Computed values

Crystal & Space group & System & Functional & Remark & Result & observed \\
\hline
aluminium nitride (AlN) & F$\bar{4}$3m, no. 216 & at a pressure of 6 GPa & hybrid DFT (HSE06) & - & calculated smallest direct gap 5.834 eV & AlN (F-43m): smallest direct gap = 5.93 eV (film, spectroscopic ellipsometry) \\
Zn$_2$GeSiAs$_4$ & I$\bar{4}$2m, no. 121 & - & DFT (r2SCAN) & doubtful: the gap is so narrow that the bands may be crossed or inverted & calculated smallest direct gap 0.164 eV & - \\
cinnabar-type mercury(II) selenide & - & under biaxial strain of +3% in the (11$\bar{2}$0) plane & rVV10 & - & calculated smallest direct gap 0.675 eV & unstrained HgSe (F-43m): band gap = 0.0 eV (zero-gap material) \\
YInSe2 & R3m & - & HISS & - & calculated smallest direct gap 2.616 eV & - \\
BaCaSe$_2$ & P6$_3$/mmc, no. 194 & - & DFT (LDA) & - & calculated smallest direct gap 2.204 eV & - \\
Cs$_3$Li$_2$Cl$_5$ & Imm2, no. 44 & - & DFT-PBEsol & - & calculated smallest direct gap 5.235 eV & - \\
Mg2Cd3HgSe6 & P3m1 & - & DFT (LDA) & - & calculated smallest direct gap 0.315 eV & - \\
γ-Ge3N4 & Fd-3m & +2% uniaxial strain along [001] & GW (G0W0 from HSE06) & - & calculated smallest direct gap 3.473 eV & - \\
K2SrMgBi2 & P-4m2 & - & PBE0 & - & calculated smallest direct gap 1.626 eV; shear modulus (Hill average) 10.13 GPa; Young's modulus (Hill average) 25.70 GPa; elastic constant C11 36.10 GPa; elastic constant C12 9.27 GPa; elastic constant C13 11.19 GPa & - \\
AgSbF6 & R-3 & - & hybrid DFT (HSE06) & - & calculated smallest direct gap 4.119 eV; shear modulus (Hill average) 3.52 GPa; Young's modulus (Hill average) 8.21 GPa; elastic constant C11 8.08 GPa; elastic constant C12 -0.91 GPa; elastic constant C13 4.40 GPa & - \\
Cd$_2$InGa$_3$O$_8$ & R$\bar{3}$m, no. 166 & - & r²SCAN+D4 & - & calculated smallest direct gap 2.078 eV & - \\
Be$_4$CdTe$_5$ & I$\bar{4}$m2, no. 119 & +0.8% strain applied along the [001] axis & hybrid DFT (HSE06) & - & calculated smallest direct gap 2.512 eV; energy relative to the unstrained cell 0.349 meV/atom; uniaxial stress, positive in tension 0.570 GPa & - \\
ScCdInO4 & R3m & - & SCAN0 & - & calculated smallest direct gap 3.681 eV & - \\
kesterite-type CZGeS & - & - & DD-PBE0+SOC & - & calculated smallest direct gap 1.672 eV & band gap = 2.25 eV (single crystal, spectroscopic ellipsometry at room temperature) \\
Na2YBiO4 & P2/m & - & hybrid DFT (HSE06) & - & calculated smallest direct gap 3.385 eV & - \\
PbCd$_3$Se$_2$S$_2$ & C2, no. 5 & under +1.5% shear between [001] and [010] & hybrid DFT (HSE06) & - & calculated smallest direct gap 2.667 eV & - \\
Rb2Li4PSb & Pmm2 & on the lattice of Cs2Li4PSb & hybrid DFT (HSE06) & - & calculated smallest direct gap 0.874 eV & - \\
BaCa$_2$PAs & P4mm, no. 99 & fixed BaCa$_2$PSb cell & DFT (r2SCAN) & - & calculated smallest direct gap 2.078 eV & - \\
SnGeSe$_4$ & C2/m, no. 12 & under biaxial strain of -0.75% in the (100) plane & r²SCAN+D3(BJ) & - & calculated smallest direct gap 0.632 eV & - \\
ZrSn$_2$S$_2$Se$_4$ & C2/m, no. 12 & - & HSE06+D3(BJ) & - & calculated smallest direct gap 1.251 eV; hole mass (harmonic mean over directions) 0.369 m_e & - \\
Li$_2$ScO$_6$I & R$\bar{3}$, no. 148 & at a pressure of 8 GPa & hybrid DFT (HSE06) & - & calculated smallest direct gap 5.154 eV & - \\
Cu2SiS2Te & Imm2 & at 12 GPa & hybrid DFT (HSE06) & - & calculated smallest direct gap 1.947 eV & - \\
orthorhombic tungstic oxide & Pbcn, no. 60 & at a pressure of 3 GPa & M08-SO & - & calculated smallest direct gap 5.978 eV & WO3 (P21/c) at ambient pressure: smallest direct gap = 3.5 eV (direct optical gap, photoelectrochemical) \\
RbKSb2S4 & C2 & -0.8% biaxial strain in the (001) plane & DD-RSH-CAM & - & calculated smallest direct gap 3.024 eV & - \\
zinc zirconate (ZnZrO$_3$) & R$\bar{3}$, no. 148 & fixed ZnTiO$_3$ cell & DFT-PBEsol & - & calculated smallest direct gap 3.835 eV & - \\
HgPbSe$_2$ & P$\bar{4}$m2, no. 115 & (110) in-plane biaxial strain of +3%, no out-of-plane cell relaxation & LDA (VWN) & doubtful: the gap is so narrow that the bands may be crossed or inverted & calculated smallest direct gap 0.601 eV & - \\
beryllium peroxide (BeO$_2$) & Pa$\bar{3}$, no. 205 & (001) in-plane biaxial strain of +2%, no out-of-plane cell relaxation & B1WC & - & calculated smallest direct gap 6.156 eV & - \\
tin(IV) hydride (SnH$_4$) & C2/c, no. 15 & - & DD-RSH-CAM & - & calculated smallest direct gap 8.778 eV & - \\
NaAcSbH & P-6m2 & +2% uniaxial strain along [0001], other dimensions held & WC & - & calculated smallest direct gap 0.855 eV & - \\
zinc tungsten oxide (ZnWO$_4$) & P2/c, no. 13 & - & hybrid DFT (HSE06) & - & calculated smallest direct gap 4.555 eV & - \\
YZn3Sb3 & P63/mmc & - & DFT (r2SCAN) & doubtful: the gap is so narrow that the bands may be crossed or inverted & calculated smallest direct gap 0.342 eV & - \\
ZnHfN2 & I41/amd & - & DD-RSH-CAM & - & calculated smallest direct gap 2.794 eV & - \\